Computed values

Calculations on Ti3TaGa2C2 (P3m1) with MS-B86bl yield a theoretical electronic band gap of 0.00 eV. Calculations on a (101) slab of Ag₃Cu₂ (P4/mmm) (11.1 Å film) with HSE06 yield a theoretical electronic band gap of 0.00 eV. With HSE06, we obtain for Ti₁₀BC₅Si₄ (P2/m) a theoretical electronic band gap of 0.00 eV. Calculations on a (001) slab of SrPtH₄ (Immm) (10.5 Å film) with HSEsol yield a theoretical electronic band gap of 2.72 eV. Calculations on a (001) slab of Pd₂Cu₂Sn (C2/m) (13.6 Å film) with HSE06 yield a theoretical electronic band gap of 0.00 eV. With HSE06, we obtain for Sc₅Bi₄Se (I4/mmm) a theoretical electronic band gap of 0.00 eV. Calculations on a (100) slab of magnesium sesquicarbide (C2/m) (9.3 Å film) with r²SCAN yield a theoretical electronic band gap of 1.15 eV. Calculations on TiPt3CuAg (Pm) with rev-vdW-DF2 yield a theoretical electronic band gap of 0.00 eV. Calculations on a (110) slab of Y₈Al (I4/mmm) (14.8 Å film) with rMS-RPBEl yield a theoretical electronic band gap of 0.00 eV. With LDA, we obtain for a (11-20) slab of CsScS₂ (R3m) (13.4 Å film) a theoretical electronic band gap of 1.66 eV. With HSE06, we obtain for a (11-20) slab of Ru₂CoNi₃ (P3m1) (3.9 Å film) a theoretical electronic band gap of 0.00 eV. Calculations on a (100) slab of Hg₃ZnTe₄ (I-42m) (16.0 Å film) with HSE06 yield a theoretical electronic band gap of 1.36 eV. Calculations on Pd₃Cd (Pm-3m) with mBEEF yield a theoretical electronic band gap of 0.00 eV. With r²SCAN, we obtain for a (010) slab of Sr₃In₄Al₂ (C2/m) (4.9 Å film) a theoretical electronic band gap of 0.00 eV. With r²SCAN, we obtain for a (110) slab of Sc₅As₄S (I4/m) (12.0 Å film) a theoretical electronic band gap of 0.00 eV. Calculations on a (110) slab of Ba₃Zn₂Ge₄ (C2/m) (8.2 Å film) with vdW-DF3-opt2 yield a theoretical electronic band gap of 0.00 eV. With GW (G₀W₀@r²SCAN), we obtain for Mg₄CdHgZn₂Se₈ (Pm) a theoretical electronic band gap of 2.04 eV. Calculations on a (100) slab of CuAsSe (Pnma) (17.4 Å film) with optB88-vdW yield a theoretical electronic band gap of 0.00 eV. Calculations on BaPdAlSi₂ (I-4m2) with v2-sregTM yield a theoretical electronic band gap of 0.00 eV. Experiment gives bulk AgSbS2 (phase not stated) a band gap of 1.73 eV. Calculations on a (100) slab of silver antimony sulfide (Pnma) (12.3 Å film) with HSE06 yield a theoretical electronic band gap of 1.32 eV. With HSE06, we obtain for a (010) slab of Cd₂HgTe₃ (Cc) (6.9 Å film) a theoretical electronic band gap of 1.95 eV. Calculations on a (110) slab of CuAlGe (F-43m) (8.1 Å film) with r²SCAN+D3(BJ)-ATM+SOC yield a theoretical electronic band gap of 0.00 eV. Calculations on Ba₂MgF₆ (I4/mmm) with TPSSh yield a theoretical electronic band gap of 8.34 eV. With HSE06, we obtain for BV₂ (P-3m1) a theoretical electronic band gap of 0.00 eV. Calculations on a (010) slab of Ag₇Cu₃ (Amm2) (7.9 Å film) with HSE06 yield a theoretical electronic band gap of 0.00 eV. With HSE03, we obtain for the (10-10) surface of Ca3CuIn3Si2 (P-62m) (6.2 Å film) a theoretical electronic band gap of 0.00 eV. With PBEsol, we obtain for Ta₂TiW₃Mo₁₀ (Pmmm) a theoretical electronic band gap of 0.00 eV. Calculations on SiSn (I2₁3) with HSE06 yield a theoretical electronic band gap of 0.00 eV. With BLYP, we obtain for the (11-20) surface of Nb2AuC (R3m) (6.2 Å film) a theoretical electronic band gap of 0.00 eV. Measurements on Ba3GeO (Pnma) find an optical gap of 0.58 eV (at an unstated temperature, by diffuse reflectance, on a polycrystal). With HSE06, we obtain for inverse perovskite Ba₃GeO (Pnma) a theoretical electronic band gap of 0.70 eV. With r²SCAN, we obtain for a (010) slab of Hf₂PtGe₂ (C2/m) (8.1 Å film) a theoretical electronic band gap of 0.00 eV. Calculations on a (100) slab of SrCaNb₂O₆ (I-42m) (8.4 Å film) with r²SCAN yield a theoretical electronic band gap of 0.00 eV.